First-principles data

Formula, Symmetry, System, Theory, Volume [Å³ per atom], lab value
tetragonal ScHf₄N₅, I4/m, -, DFT-PBE, 12, -
Mo4Te3S5, Cm, -0.5% biaxial strain in the (100) plane, PBE+D3(BJ), 20, -
hcp Sc, -, -, DFT-PBE, 25, volume 24.81 Å³/atom (diffraction)
tetragonal LuScO₃, I4/mcm, -, DFT-PBE, 12, -